Simulation summary

Crystal  Space group  Case  experiment  Method  Remark  Result
ReWS3Se  -  sheet, on the lattice of NbWS3Se  -  DFT (PBEsol)  doubtful  workfunction 4.38 eV
Hf4CP4  I4/mmm  -1.2% biaxial strain in the (001) plane  -  PET-OMat-S (machine-learned potential)  -  energy relative to the unstrained structure 3.453 meV/atom; mean in-plane stress σ_∥ (positive = tensile) -1.977 GPa
trigonal Ga2CS  P3m1  -  -  PET-OMAD-S (machine-learned potential)  -  formation energy per atom -0.06 eV per atom
beta-MnO2  P42/mnm  +2.4% biaxial strain in the (001) plane, other dimensions held  unstrained MnO2 (rutile, P42/mnm): ordered moment 2.34 μB (for Mn, neutron scattering)  DFT (PBEsol)  doubtful: differences from other cells or methods may come from unequal k-meshes, smearings or other settings  highest spin magnetic moment among all atomic sites 2.190 Bohr magnetons
hexagonal TiSiC2  P63mc  biaxially strained by -1.5% in the (0001) plane  -  mBJ  -  reciprocal of the direction-averaged inverse hole effective mass 0.631 m₀
tetragonal MgSc2ZrO6  P4/mmm  -  -  DFT (PBEsol)  without LO-TO splitting  maximum zone-center phonon frequency (no LO-TO splitting) 760 cm⁻¹
rhombohedral Ca2Hg3Si  R-3m  -  -  r2SCAN meta-GGA  -  density of states N(E) averaged over approximately E_F ± 0.2 eV 0.454 states/eV per atom
AuCu3-type ScIn3  -  -  -  r2SCAN meta-GGA  -  density of states N(E) averaged over approximately E_F ± 0.2 eV 0.484 states/eV per atom
hexagonal MoReSe4  P-6m2  -  -  DFT-LDA  -  net magnetic moment μ 0.00 μB/atom
scheelite strontium tungsten oxide  -  pressurized to 5 GPa  -  rev-vdW-DF2  -  calculated energy band gap 4.45 eV
WMoSe4  -  atomically thin sheet, biaxial in-plane strain ε = +2%  -  HSE03  -  calculated energy band gap 1.59 eV
rhombohedral Rb2SrCo2F8  R-3m  -  -  PBE+U  -  highest spin magnetic moment among all atomic sites 2.740 Bohr magnetons
Sb2Se2Te  -  atomically thin sheet  -  DFT (PBEsol)  doubtful  EA 4.30 eV
trigonal GeSi3O8  P3  -  -  rigid-ion Morse (force field)  -  volume per atom 17.6 Å³ per atom
rhombohedral Ba4CrMo2O12  R-3m  -  -  PBE+U  -  highest spin magnetic moment among all atomic sites 2.120 Bohr magnetons
Li2NbBiO6  R-3  +0.75% biaxial strain in the (0001) plane  -  DFT (PBE)  -  a 5.305 Å; c 14.37 Å; D_calc 5.856 g/cm^3; average nearest-neighbor distance ⟨d_NN⟩ 1.999 Å; distance from oxygen to the closest atom in its first coordination shell 1.981 Å; maximum distance from O to its first-shell neighbors 2.140 Å